Calculations on Sc2Nb2AuCu intermetallic in Cm with PET-OMAD-S (machine-learned potential) yield a volume of 17.8 Å³ per atom.
With DFT (LDA), we obtain for InGa3Al4N8 in Cm (remark: doubtful: it includes the strain energy of another functional's geometry) an E_f of -1.17 eV/atom.
With HSE06@PBE, we obtain for ordered Si0.5Sn0.5 in F-43m a calculated band gap of 1.07 eV.
Calculations on the ruthenium cobalt nickel silicide RuCo2NiSi8 in P2/m ((100)-plane biaxial strain: -2.4%) with DFT (PBEsol) yield an average DOS within approximately ±0.4 eV of the Fermi level of 0.357 states/eV per atom.
Calculations on a two-dimensional crystal of Cl1 N1 Zr1 (+0.75% in-plane uniaxial strain perpendicular to the shortest lattice vector) with DFT (r2SCAN) yield a mean nearest-neighbor separation of 2.343 angstrom, a thickness excluding van der Waals radii of 6.218 angstrom, a d_min(Zr–first shell) of 2.137 angstrom, a maximum first-shell bond length around zirconium of 2.164 angstrom and an in-plane transverse strain of -0.306 %.
Calculations on the lead niobium oxide PbNbO3 in Pm-3m with BLYP yield an average DOS within approximately ±0.2 eV of the Fermi level of 0.406 states/eV per atom.
With PBE+D3(BJ), we obtain for the gold gallium fluoride AuGaF4 in Cmmm a theoretical density of 6.212 g/cm³, a mean nearest-neighbor separation of 1.997 angstrom, an a of 7.664 angstrom, a lattice parameter b of 8.052 angstrom, a lattice constant c of 2.969 angstrom and an average distance from the Ga site to its 6 nearest neighbors of 1.929 angstrom.
With DFT (PBE), we obtain for MnFe2Ni9 intermetallic in P-3m1 an a of 5.022 angstrom, a lattice constant c of 6.153 angstrom, a theoretical density of 8.585 g/cm³, a mean nearest-neighbor separation of 2.499 angstrom, a d_min(Fe–first shell) of 2.502 angstrom and a maximum first-shell bond length around iron of 2.511 angstrom.
With EAM (force field), we obtain for hcp Al ((0001)-plane biaxial strain: +1%) a min. optical phonon freq. at Γ (imag. as negative) of 118.5 1/cm.
Calculations on B1 In1 P2 in P3m1 with PET-MAD-S 1.6 (machine-learned potential) yield a bulk modulus B of 89 GPa.
With SevenNet-l3i5 (machine-learned potential), we obtain for ScPb2TaO6 in Amm2 an arithmetic mean of the Voigt and Reuss shear moduli of 41.33 GPa, an aggregate Young's modulus Y (VRH) of 109.0 GPa, a polycrystalline Poisson's ratio ν (Hill average) of 0.319, a polycrystalline longitudinal sound velocity of 4.252 km/s, an isotropic aggregate V_S of 2.193 km/s and a Debye temperature (elastic) of 301.7 K.
With MACE-MPA-0 (machine-learned potential), we obtain for PtNi5Al2 in R-3m a volume of 12.1 Å³ per atom.
Calculations on the niobium tungsten carbide NbWC in P3m1 (-1% axial strain in the [11-20] direction) with PET-OMAD-S (machine-learned potential) yield a volume of 12.9 Å³ per atom.
Calculations on rock-salt HfN in Fm-3m with MS2 yield an average DOS within approximately ±0.2 eV of the Fermi level of 0.296 states/eV per atom and an average electron speed at the Fermi level of 11.14 10⁵ m/s.
With DFT (PBE), we obtain for SnO2 in C2/c a volume of 16.9 Å³ per atom. In experiments on SnO2 (P42/mnm), the volume is 11.92 Å³/atom (diffraction).
With PET-OMat-S (machine-learned potential), we obtain for PdSn4 intermetallic in Ccce ((100)-plane biaxial strain: -2.25%) an elastic strain energy of 7.505 meV/atom and an average in-plane stress (σ_xx + σ_yy)/2 (tensile > 0) of -2.147 GPa.
Calculations on Al5 B1 N6 in P3m1 with HSEsol yield a calculated band gap of 5.47 eV.
With hybrid DFT (HSE06), we obtain for ordered Li0.5Na1.5O in R-3m a calculated band gap of 2.29 eV.
With DFT (PBE), we obtain for the barium titanium tin oxide Ba2TiSnO6 in P4/mmm (remark: doubtful) an electron band mass of 0.42 m0.
Calculations on a sheet of GeSe with DFT (LDA) yield an ionisation energy of 4.38 eV.
Calculations on wurtzite AlN in P63mc (biaxially strained by +2% in the (0001) plane, cell otherwise fixed) with hybrid DFT (HSE06) yield a calculated band gap of 4.91 eV. Measurements on unstrained AlN (wurtzite, P63mc) find a band gap of 6.2 eV (300 K, direct).
Calculations on Ge1 In1 S4 Sb1 in I-4m2 with RPBE yield a calculated band gap of 0.00 eV.
Calculations on ordered Hg0.75Zn0.25S0.5Se0.5 in I4/mmm with DFT (PBE) yield an E_f of -0.09 eV/atom.
Calculations on the calcium iron sulfide CaFe2S4 in I41/amd (pressure: 3 GPa) with DFT (PBE) yield a maximum site-projected spin moment of 1.159 μB.